r2SCAN predicts that cubic CdO (No. 223) has a cell volume per atom of 20 A^3/atom. Measurements on CdO (Fm-3m) find a volume of 12.94 Å³/atom (diffraction).
PBEsol gives monoclinic Sr2Pd4BiSb (No. 15) a cell volume per atom of 23 A^3/atom.